{"formula": "W2Na2O7", "sg": "Cmce", "case": "on the r2SCAN+rVV10 structure", "xc": "DFT (r2SCAN)", "clamped-ion dielectric permittivity ε(∞)": 3.14}
{"formula": "cubic TlI", "measured": "TlI (Cmcm): formation enthalpy -123.8 kJ/mol (298 K)", "xc": "revPBE", "formation energy from the elements [eV atom⁻¹]": -0.64}
{"formula": "rock-salt PbS", "measured": "band gap 0.42 eV (NaCl type, 300 K, direct)", "xc": "PBE0", "theoretical band gap Eg [eV]": 1.37}
{"formula": "Ba3V2O8", "sg": "R-3m", "xc": "r²SCANh", "remark": "the highest polar mode's", "TO phonon frequency at Γ [1/cm]": 890}
{"formula": "olivine-type Cd2GeO4", "sg": "Pnma", "measured": "volume 13.54 Å³/atom (diffraction)", "xc": "MS2", "volume [Å³ per atom]": 13.7}
{"formula": "spinel CdEr2S4", "measured": "volume 24.42 Å³/atom (diffraction)", "xc": "DFT-PBEsol", "volume [Å³ per atom]": 24.1}
{"formula": "Laves phase CsBi2", "sg": "Fd-3m", "xc": "AM05", "formation energy from the elements [eV atom⁻¹]": -0.34}
{"formula": "Al2Mo3O12", "sg": "P21/c", "xc": "DFT (r2SCAN)", "volume [Å³ per atom]": 15.0}
{"formula": "Pb2KCl5", "sg": "P21/c", "measured": "band gap 4.79 eV (monoclinic)", "xc": "HSE06+D3", "remark": "it relaxed far from the starting structure", "theoretical band gap Eg [eV]": 4.60}
{"formula": "HgCl", "sg": "I4/mmm", "measured": "a = 4.459, c = 11 Å (tetragonal)", "xc": "DFT (r2SCAN)", "a [Å]": 4.533, "length of lattice vector c [Å]": 11.009}
{"formula": "wurtzite MgTe", "sg": "P63mc", "measured": "a = 4.54, c = 7.39 Å (wurtzite, 298 K)", "xc": "B3LYP", "a [Å]": 4.624, "length of lattice vector c [Å]": 7.521}
{"formula": "Ba4Ag3Ge20", "sg": "Pm-3n", "measured": "Debye temperature 231 K (type-I clathrate, diffraction, powder XRD ADPs)", "xc": "HSEsol", "remark": "perhaps far from converged in the k-mesh", "Debye temperature TD [K]": 246}